r2SCAN+rVV10 gives Rb2Sn2O3 in Pm-3m a largest principal effective mass of holes of 0.56 m_e, a separation ΔE between the top valence band and the next lower band at the hole band edge of 0.78 eV, a smallest splitting between the lowest and next conduction bands near the conduction band minimum of 0.54 eV, a minimum splitting between the top two valence bands near the VBM of 0.70 eV, an energy separation between the CBM and the opposite-spin conduction band edge of 0.00 eV and a splitting between the spin-up and spin-down valence band maxima of 0.00 eV.

r2SCAN+rVV10 gives ScTeCl in C2/m a total (electronic + ionic) dielectric constant of 11.5.

r²SCAN gives MgPdH in P4/mmm an enthalpy of formation of -0.46 eV/atom.

PBEsol, for the best-conducting or the mean polarisation predicts that tetragonal BaNi₂P₄ (wavelength: 633, thickness: 10) has a lowest plasmon energy for the electric field along the most conductive direction or averaged over directions of 13.86 eV.

r2SCAN, from the optical spectrum gives Li₂AuGa in F-43m a Drude plasma energy ħω_p of 7.85 eV.

r²SCAN gives Pb₂SnBr₆ in I4/mmm an ε_inf of 5.37.

phonons alone in r2SCAN, at 300 K predicts that Sc₃AlCl₃ in Pm-3m has a r2SCAN electron mean free path at 300 K of 13.2 nm.

r²SCAN predicts that Zr2SiN in P63/mmc has a line resistivity at 8 nm linewidth and 300 K (square cross-section, r2SCAN) of 32.9 μΩ-cm.

r²SCAN gives TlAuO₂ in Cmcm an enthalpy of formation of -0.40 eV/atom.

r2SCAN+rVV10 gives B₂S₃ in P6₃/m a volume per atom of 20.5 A^3/atom. Measurements on B2S3 (P21/c) find a volume of 20.04 Å³/atom (diffraction).

r²SCAN predicts that ZrNbP in Pnma has a flat-surface solar absorptance of 44 %, a Q_LSP (−ε′/ε″) at 633 nm of 0.00, a reflectance (633 nm) of 55 %, a ΔR between polarizations at 633 nm of 3 points and a ratio of the second-largest to the largest principal plasma energy of 0.99.

G0W0 with spin-orbit coupling predicts that LiSbSe2 in P-3m1 has a theoretical band gap of 1.07 eV.

r²SCAN predicts that AgHgPS₄ in Pc has an enthalpy of formation of -0.27 eV/atom.

r²SCAN predicts that ScZr₂S₄ in Cmmm has a magnetization M of 0.00 μ_B/atom.

r²SCAN gives NaICl₄ in C2/m an ε_inf of 3.36, a minimum optical vibrational frequency of -56 1/cm and a highest Γ-point phonon frequency including LO–TO splitting of 310 1/cm.

r2SCAN+rVV10 gives PdGeS3 in Pmma a hole effective mass in the lightest direction of 0.39 m_e, a largest principal effective mass of holes of 1.97 m_e, a hole density-of-states effective mass of 0.94 m_e, a separation ΔE between the top valence band and the next lower band at the hole band edge of 0.50 eV, a minimum splitting between the top two valence bands near the VBM of 0.38 eV and a splitting between the spin-up and spin-down valence band maxima of 0.00 eV.

HSE06 predicts that SrCaCdAs₂ in Cmc2₁ has a volume per atom of 26.9 A^3/atom.

r2SCAN+rVV10 gives NaMgN in P4/nmm a ρ of 2.53 g/cm3, an energy relative to competing phases of 88 meV/atom and a cohesion energy of 3.06 eV/atom.

r2SCAN+rVV10 predicts that InHfS₃Cl in Pmma has a volume per atom of 23.4 A^3/atom.

DD-r2SCANH with spin-orbit coupling gives CsNbB₂O₆ in Cm a theoretical band gap of 6.44 eV.

r²SCAN gives Li₂MnN₂ in P-3m1 an electron DOS mass of 3.90 m_e, an effective electron mass m_n* in the direction of lowest mass of 0.83 m_e, an electron effective mass in the heaviest direction of 12.63 m_e, a vertical energy gap from the conduction band edge to the next band up of 1.17 eV, a hole density-of-states effective mass of 9.82 m_e and a hole effective mass in the lightest direction of 3.08 m_e.

r2SCAN+rVV10 gives ZrNI in R-3m (remark: without LO-TO splitting) a highest phonon wavenumber at q = 0 (without LO–TO splitting) of 621 1/cm.

HSE06 with spin-orbit coupling gives AgAuBr₂ in Pccm a ΔE_g (smallest vertical gap minus band gap, HSE06 with SOC) of 0.50 eV and a decrease in the HSE06 bandgap on including SOC of 0.06 eV.

r²SCAN predicts that Er₂MgCdGa₆ in Imm2 has a volume per atom of 19.1 A^3/atom.

r²SCAN predicts that NaOs2O5Cl2 in Amm2 has an enthalpy of formation of -1.18 eV/atom.

r2SCAN+rVV10 predicts that HfS3 in P21/m (remark: without LO-TO splitting) has a highest phonon wavenumber at q = 0 (without LO–TO splitting) of 531 1/cm. In experiments on it, the highest zone-centre phonon is 525 cm⁻¹ (Bu diatomic S-S stretch, infrared transmission).

GW (G0W0@r2SCAN) predicts that HfTiO4 in Cmm2 has a theoretical band gap of 4.57 eV. Experiment gives HfTiO4 (orthorhombic, Pbcn) an optical gap of 3.42 eV (film, annealed, indirect allowed transition, XPS Hf:Ti 0.38:0.62, optical absorption).

PBE0 gives mixed-valence perovskite CsAuBr₃ a theoretical band gap of 2.21 eV. In experiments on it, the optical gap is 1.6 eV (distorted perovskite, optical reflectivity).

r2SCAN+rVV10 predicts that La₄Pb₃ in I-43d has a magnetization M of 0.00 μ_B/atom.

HSE06 predicts that Pb2MgWO6 in R3 has an enthalpy of formation of -1.88 eV/atom.

r²SCAN predicts that Li8PtO6 in R-3 has a largest principal effective mass of holes of 3.10 m_e, a separation ΔE between the top valence band and the next lower band at the hole band edge of 0.38 eV, a smallest splitting between the lowest and next conduction bands near the conduction band minimum of 0.21 eV and a minimum splitting between the top two valence bands near the VBM of 0.16 eV.

r²SCAN predicts that WMnSb in F-43m has a ρ of 11.84 g/cm3, an energy relative to competing phases of 413 meV/atom and a cohesion energy of 4.32 eV/atom.